According to DFT-PBEsol, neutral V_Ta in α-Ta2C (periodic cell with 27 atoms) has a density of states within about 0.4 eV of the Fermi level of 0.391 states/eV per atom.
At the DFT-PBE level, Hf3TiO8 (Immm) shows a formation energy of -3.43 eV per atom.
At the DFT-PBE level, Ga2CS (11-20) (R3m, #160) (8.8 Å slab) shows a mean distance to the nearest neighbour of 2.082 Å, a distance between the film's outermost nuclei of 7.544 Å and a shortest distance between two atoms of 1.933 Å.
At the GFN1-xTB (tight binding) level, W2Nb2S5Se3 (Pm, #6) shows a volume of 17.2 Å³ per atom.
According to DFT-HSE06, Li2N2S3O3 (C2) has a calculated band gap of 1.23 eV.
According to DFT-PBE, Zn3MgO4 (Cm, #8) has a lattice constant a of 11.96 Å, a lattice constant b of 3.292 Å and a lattice constant c of 5.677 Å.
At the WC level, Ni4MoV (C2/m, #12) shows a calculated band gap of 0.00 eV.
According to DFT-PBEsol, N_O (next to 2 Si and 1 Ti) in TiSiO4 (P2/c, #13) (4.17% N substitution) has a lattice constant a of 5.140 Å, a lattice constant b of 5.146 Å, a lattice constant c of 5.235 Å, a mean distance from the doped site to its 3 nearest neighbours of 1.916 Å and a change in volume per atom of 1.426 %.
According to DFT-PBEsol, neutral V_Hf in TiHfO4 (P2_1/m, #11) (relative to the pure elements, supercell of 24 atoms) (remark: doubtful) has a formation energy of 13.44 eV.
At the DFT-PBEsol level, S substituting for Se in PdSe2 (Pa-3) (1 in 16) shows a density of states within about 0.4 eV of the Fermi level of 0.574 states/eV per atom.
According to DFT-PBE, Se_S (next to 4 W and 2 Zr) in WZrS2 (Pmm2, #25) (6.25% Se substitution) has a density of states within about 0.4 eV of the Fermi level of 0.510 states/eV per atom.
In the lab, HfSiO4 (I41/amd) shows a volume of 10.73 Å³/atom (diffraction). According to MACE-MPA-0 (machine-learned potential), HfSiO4 (Fmmm, #69) has a volume of 24.0 Å³ per atom.
At the DFT (LDA) level, AlIn6P7 (I-4m2, #119) shows a lattice constant a of 4.087 Å and a lattice constant c of 40.36 Å.
At the DFT-r2SCAN level, Si5Ge2CSn2 (Imm2) shows a density of states within about 0.4 eV of the Fermi level of 0.128 states/eV per atom.
According to DFT (LDA), TiBrCl (100) (P4/nmm, #129) (11.0 Å slab) has a surface energy of 0.34 J/m².
At the MACE-MPA-0 (machine-learned potential) level, the (100) surface of LaTaO4 (I-4m2) (6.0 Å film) shows a surface energy of 0.69 J/m².
According to DFT-PBEsol, Ga4AlAs5 (I-4) has an electron effective mass of 0.04 electron masses.
According to DFT-PBE, TaTiSi4 (C2, #5) has a lattice constant a of 3.556 Å, a lattice constant b of 13.80 Å and a lattice constant c of 3.589 Å.
At the DFT-r2SCAN level, Ga2Ca (10-10) (P6_3/mmc, #194) (3.8 Å slab) shows a density of states within about 0.2 eV of the Fermi level of 0.600 states/eV per atom.
At the revPBE level, vanadium replacing titanium in InTiZrC (P-6m2, #187) (25% V substitution) shows a density of states within about 0.4 eV of the Fermi level of 0.412 states/eV per atom.
Experiment gives AlN (F-43m) a smallest direct gap of 5.93 eV (film, spectroscopic ellipsometry). According to HSE06@PBE, layered hexagonal AlN (P63/mmc) has a calculated smallest direct gap of 4.469 eV.
When Ca2Si (Pnma) is measured, the band gap is 0.9 eV (298 K, from conductivity slope or optical absorption edge, not stated which). At the DFT-HSE06 level, orthorhombic Ca2Si shows a calculated widest gap near the Fermi level of 0.709 eV and a calculated gap between filled and empty levels of 0.709 eV.
At the DFT-PBE level, CoRu (001) (P2/m, #10) (6.4 Å slab) (remark: doubtful) shows a magnetic moment of 0.67 μB per atom.
According to DFT-PBE, WMoSi4 (P4/nmm, #129) (remark: without LO-TO splitting) has a highest zone-center phonon of 436 cm⁻¹.
According to DFT-PBEsol, the (11-20) surface of L11 PtPd (R-3m) (9.6 Å film) has a mean distance to the nearest neighbour of 2.669 Å, a distance between the film's outermost nuclei of 8.205 Å and a shortest distance between two atoms of 2.620 Å.
According to DFT (LDA), NbZr2CN2 (010) (Imm2, #44) (9.1 Å slab) has a density of states within about 0.2 eV of the Fermi level of 0.365 states/eV per atom.
According to MACE-MPA-0 (machine-learned potential), γ-CuTi-type AgTi (110) (4.1 Å slab) has a surface energy of 1.28 J/m².
At the DFT-PBE level, Cu3Au-type Pt3V (111) (9.0 Å slab) shows a density of states within about 0.2 eV of the Fermi level of 1.211 states/eV per atom, a spin polarisation near the Fermi level of 60.18 % and a largest spin moment on one atom of 1.202 μB.
According to PBE+D4, SrBaO2 (110) (P4/mmm, #123) (10.9 Å slab) has an electron affinity of 1.12 eV.
As measured, GaAs (F-43m) has an ionisation energy of 5.5 eV (photoemission threshold). At the DFT-PBE level, 2H-GaAs (10-10) (10.5 Å slab) shows an ionization energy of 4.90 eV.
According to PET-OMAD-S (machine-learned potential), Ga5As2Sb3 (11-20) (R3m, #160) (4.3 Å slab) has a surface energy of 0.46 J/m².
At the DFT-HSE06 level, the (001) surface of TiGe2O6 (C2) (5.9 Å film) shows a calculated band gap of 4.43 eV.